First-principles data

TiTaWAl in F-43m / hybrid DFT (HSE06) / heat of formation: -0.23 eV atom⁻¹
CsLiTeBrCl5 in P1 / DFT (r2SCAN) / average distance between Br and its 2 nearest neighbours: 2.816 Å
SnCd2Zn2Te5 in R3m / DFT-PBEsol / hole eff. mass (directional harmonic avg.): 0.484 m_e
PN2Br5 in P1 / rev-vdW-DF2 (remark: doubtful) / m_e*: 1.30 m_e
BaSrZnO2Br2 in Cm / DFT-PBEsol / mean atomic volume: 22.7 Å3/atom
CaHgC4N4S4 in I-4 / DFT (r2SCAN) / mean atomic volume: 20.2 Å3/atom
HfPdCoSi2 in I-4m2 / PET-OMat-S (machine-learned potential) / lowest zone-centre optic mode frequency (negative when imaginary): 107.1 cm⁻¹
rutile GeO2 in P42/mnm, +1.8% shear strain between [001] and [100] / SOGGA / lowest zone-centre optic mode frequency (negative when imaginary): 149.1 cm⁻¹ / average electronic part of the relative permittivity: 4.385 / static refractive index n(0) averaged over directions: 2.094; vs experimental value: unstrained GeO2 (P42/mnm): electronic permittivity = 4.1 (in the basal plane); unstrained GeO2 (tetragonal, rutile, P42/mnm): refractive index = 2.05
Ta2CrRu in P4/mmm / HISS / electronic density of states near the Fermi level (within about 0.2 eV): 0.170 states/eV per atom / average Fermi velocity: 6.172 10⁵ m/s
Ta5V in Cmmm, +2.25% (010) biaxial strain, out-of-plane dimension fixed / HISS / calculated band gap E_g: 0.00 eV
Rb4RuO4 in C2/m, strained +3.38% in shear between [100] and [010] / SCAN+rVV10 / largest atomic spin magnetic moment: 1.326 μB
titanium cobalt antimonide in P4/nmm / SevenNet-l3i5 (machine-learned potential) / heat of formation: -0.48 eV atom⁻¹